Simulation summary

PBEsol gives monoclinic Ba3SrAg4S6 (Cm, no. 8) (lattice parameters set to Ba3SrAg4Se6 values) (remark: without LO-TO splitting) a top optical phonon of 236 cm⁻¹. PET-MAD-S 1.6 (machine-learned potential) predicts that hexagonal SrCaNCl (P-6m2, no. 187) has an energy of formation of -1.75 eV per atom. As measured, Ti2S (Pnnm) has a volume of 14.72 Å³/atom (diffraction). SCAN gives hexagonal Ti2S (P6_3/mmc, no. 194) a volume of 16.0 Å³ per atom. In experiments on unstrained CdS (P63mc), the band gap is 2.42 eV (bulk). GLLB-SC predicts that wurtzite cadmium sulphide (uniaxially strained by +2% along [11-20]) has a theoretical band gap of 2.34 eV. r2SCAN gives tetragonal BePb3S4 (I-42m, no. 121) a lowest optical phonon at the zone centre (negative if imaginary) of -69.03 cm⁻¹. r2SCAN gives orthorhombic CaPtPb2O6 (Cmmm, no. 65) (uniaxially strained by +4.5% along [100]) (remark: doubtful: the average over energy may be far from the value at the Fermi level itself, and can even change the other way) a density of states within about 0.2 eV of the Fermi level of 0.161 states/eV per atom. PET-MAD-S 1.6 (machine-learned potential) predicts that tetragonal Zr3TaV4Ge4 (I4mm, no. 107) (remark: without LO-TO splitting) has a top optical phonon of 305 cm⁻¹. PET-OMat-S (machine-learned potential) gives tetragonal tantalum arsenide (I4_1md, no. 109) a lowest optical phonon at the zone centre (negative if imaginary) of 121.9 cm⁻¹. r2SCAN predicts that Pd3CuAg2O6 (P2/m) (on the lattice of Pd3Ag2AuO6) has a lowest optical phonon at the zone centre (negative if imaginary) of 80.43 cm⁻¹. LDA predicts that Y4AsBi3 (Cmmm) has a volume of 27.6 Å³ per atom. WC predicts that germanium (under 2 GPa) (remark: doubtful: the gap is so narrow that the bands may be crossed or inverted) has a theoretical band gap of 0.09 eV. PBEsol+DMFT predicts that orthorhombic MnW3B8 (Fmmm, no. 69) (remark: not the ground state) has a largest lasting moment of a d shell in the paramagnet of 3.122 μB and a largest instantaneous moment of a d shell of 3.385 μB. LDA gives rhombohedral MgAgCl3 (R-3, no. 148) a mean electron mass of 0.31 electron masses. TASK gives monoclinic PdSiS3 (C2/m, no. 12) a mean electron mass of 0.70 electron masses. GAM predicts that orthorhombic Ba4Pd4TeSe3 (Imm2, no. 44) has an energy of mixing from BaPdTe and BaPdSe in the P63/mmc structure of 4.931 meV/atom. r²SCAN+rVV10 predicts that orthorhombic MoPd3 (Pmm2, no. 25) has a volume of 14.7 Å³ per atom. optB88-vdW predicts that rhombohedral InGaSb2 (R3m, no. 160) has a volume of 33.7 Å³ per atom. As measured, unstrained ZnGeP2 (chalcopyrite, I-42d) has a smallest direct gap of 2.37 eV (300 K, A transition, pseudodirect material). GW (G₀W₀@r²SCAN) predicts that chalcopyrite-type zinc germanium phosphide (+1.2% equibiaxial strain in (001)) has a theoretical smallest direct gap of 1.859 eV. LDA (VWN) gives rhombohedral Zr2Rh3Si (R-3m, no. 166) a density of states within about 0.2 eV of the Fermi level of 0.673 states/eV per atom. Experiment gives Ag2HgI4 (I-4) a volume of 36.01 Å³/atom (diffraction). PBEsol gives tetragonal silver mercury iodide (I-42m, no. 121) a volume of 36.1 Å³ per atom. HSE06 predicts that cubic AuCu4In (F-43m, no. 216) has a volume of 14.5 Å³ per atom. PET-MAD-S 1.6 (machine-learned potential) predicts that GaAlO2 (R-3m) (-1.2% uniaxial strain along [1-100]) has a lowest optical phonon at the zone centre (negative if imaginary) of 146.8 cm⁻¹. LDA gives monoclinic Ba2SiSe5 (Cm, no. 8) a volume of 28.6 Å³ per atom. PBEsol predicts that trigonal Hg3SSeTe (P3m1, no. 156) has an energy of formation of -0.16 eV per atom. PBEsol predicts that monoclinic RbLiCd3O4 (Cm, no. 8) (uniaxially strained by +0.5% along [010]) has a theoretical band gap of 0.78 eV. HSE06 predicts that hexagonal Al3N2As (P6_3mc, no. 186) (remark: doubtful: it includes the strain energy of another functional's geometry) has an energy of formation of -0.83 eV per atom. MS1 predicts that tetragonal RbKLi2Se2 (P4mm, no. 99) (+3% biaxial strain parallel to (110), zero out-of-plane strain) has an energy relative to the unstrained cell of 7.668 meV/atom and a mean in-plane stress, positive in tension of 1.492 GPa. PBEsol gives orthorhombic Ag2CdHfSe2Te2 (Fmm2, no. 42) a lowest optical phonon at the zone centre (negative if imaginary) of 23.17 cm⁻¹. MACE-MPA-0 (machine-learned potential) gives rhombohedral Mg2Pb3S5 (R-3m, no. 166) a bulk modulus of 56 GPa. r2SCAN gives NbRu3Co2 (P-6m2) a volume of 13.5 Å³ per atom. mTASK gives trigonal ZrSn3S7Se (P3m1, no. 156) a hole mass (harmonic mean over directions) of 0.597 m_e. PET-OMat-S (machine-learned potential) predicts that orthorhombic TiCoMo (Imma, no. 74) has an energy of formation of -0.10 eV per atom.